DFT results

We ran PBEsol on In5GaP5Sb (P3m1) (on the lattice of In5GaAs5Sb) and found that its average nearest-neighbor distance is 2.598 Å and its ⟨d_NN⟩ (P site, 4-fold coordination) is 2.608 Å.

We ran PBE on Mg2STe (P3m1) (ε_biax = +1.2% in the (11-20) plane) and found that its minimum optical phonon frequency ω_min at the Γ point (imaginary modes negative) is 63.37 cm⁻¹.

When cubic Pt3Al (ε_biax = -1.6% in the (001) plane) is calculated with r2SCAN, the N(E) within ~0.2 eV of E_F is 0.637 states/eV per atom, the mean carrier speed at the Fermi energy is 4.054 10⁵ m/s, the total energy per atom referenced to zero strain is 8.879 meV per atom and the average of the two in-plane principal stresses (tension taken as positive) is -6.199 GPa.

We ran PBE on SrN2 (I4/mmm) and found that its cell volume per atom is 15.6 Å^3/atom.

We ran PBE on an isolated sheet of ZrTiSnS6 (constrained to the ZrTiSnSe6 lattice) and found that its ionization potential is 6.60 eV.

We ran PBEsol on RhCo2 (C2/m) (uniaxial strain ∥ [010]: -3%, transverse dimensions constant) and found that its average nearest-neighbor distance is 2.448 Å, its shortest Rh nearest-neighbour distance is 2.491 Å and its largest Rh–ligand distance in the first coordination shell is 2.625 Å.

We ran PBEsol on Al2GeSiO7 (Cm) (remark: doubtful) and found that its harmonic mean of the directional hole effective masses is 1.832 m0.

When BaN2 (C2/c) (under uniaxial strain of -1.2% in the [100] direction) is calculated with PBEsol, the cell volume per atom is 17.7 Å^3/atom. In the lab, unstrained BaN2 (C2/c) shows a volume of 18.39 Å³/atom (295 K, diffraction).

We ran PBE on Ge2SiN4 (Imma) (biaxially strained by -3% in the (001) plane, cell otherwise fixed) and found that its harmonic mean of the directional hole effective masses is 0.926 m0 and its average of the two in-plane principal stresses (tension taken as positive) is -19.20 GPa.

When Ba8NBi4F (C2/m) is calculated with PET-MAD-S 1.6 (machine-learned potential), the bulk modulus K is 30 GPa.

We ran PET-OMat-S (machine-learned potential) on MnCoNi2 (Pmmm) and found that its bulk modulus K is 157 GPa.

When 19H-SiC (ε_biax = +1.5% in the (0001) plane) is calculated with r2SCAN, the cell volume per atom is 10.6 Å^3/atom. When unstrained SiC (P3m1) is measured, the volume is 10.34 Å³/atom (diffraction).

When BaVGe3O9 (P-6c2) is calculated with PBE+U, the magnetic moment per atom is 0.00 μB/atom.

When GeC (P6_3/mmc) is calculated with rev-vdW-DF2, the a-axis lattice constant is 3.233 Å, the c is 7.185 Å, the volumetric mass density is 4.321 g/cm3 and the average nearest-neighbor distance is 1.867 Å.

When CaCdSn2 (P4/mmm) (biaxially strained by +2.4% in the (001) plane, cell otherwise fixed) is calculated with PBE+SOC, the N(E) within ~0.2 eV of E_F is 0.428 states/eV per atom.

We ran PBEsol on V2CO (P-6m2) and found that its formation energy is -1.34 eV atom⁻¹.

When tetragonal HfO2 is calculated with r2SCAN (remark: without LO-TO splitting), the ω_max(Γ) is 676 cm⁻¹. Measurements on HfO2 (monoclinic, P21/c) find a highest zone-centre phonon of 774 cm⁻¹ (highest Raman-active mode, Raman spectroscopy).

When In2GaSb2As (Cm) is calculated with PBE, the minimum optical phonon frequency ω_min at the Γ point (imaginary modes negative) is 43.65 cm⁻¹.

We ran GLLB-SC on HfTiSi2O8 (Pmmm) (ε_biax = -1.5% in the (010) plane) (remark: doubtful) and found that its conduction-band effective mass is 0.98 m0.

When La2Hf2O5Se2 (I4/mmm) (pressure: 4 GPa) is calculated with PET-OMAD-S (machine-learned potential), the cell volume per atom is 17.6 Å^3/atom.

When TaNbP2 (Pmm2) (biaxially strained by -1.5% in the (010) plane, cell otherwise fixed) is calculated with PBEsol, the N(E) within ~0.2 eV of E_F is 0.105 states/eV per atom, the total energy per atom referenced to zero strain is 10.92 meV per atom and the average of the two in-plane principal stresses (tension taken as positive) is -7.487 GPa.

We ran PBEsol on IrCo2Cu2Al10 (P4mm) (+3% biaxial strain in the (001) plane) and found that its a-axis lattice constant is 4.299 Å, its c is 13.19 Å, its volumetric mass density is 4.815 g/cm3, its average nearest-neighbor distance is 2.505 Å, its shortest Cu nearest-neighbour distance is 2.518 Å and its largest Cu–ligand distance in the first coordination shell is 2.695 Å.

We ran AM05 on YFeO3 (R-3c) and found that its theoretical electronic band gap is 0.00 eV. When YFeO3 (Pnma) is measured, the band gap is 2.6 eV (n-type).

We ran PBEsol on MgGeN2 (R-3m) and found that its C13 is 54.90 GPa, its C33 is 435.5 GPa, its C44 is 131.4 GPa, its Poisson's ratio (Hill) is 0.194, its polycrystalline longitudinal elastic wave velocity v_l is 8.570 km/s and its aggregate shear-wave velocity V_S is 5.278 km/s.